Simulation summary

Ti2MoGa2 (P4/mbm, tetragonal) was studied in r2SCAN meta-GGA, where its mean atomic volume equals 15.7 A^3/atom. Within r2SCAN meta-GGA, NbIr3 (Pm-3m) is found to have a mean atomic volume of 14.8 A^3/atom. When it is measured, the volume is 14.72 Å³/atom (diffraction).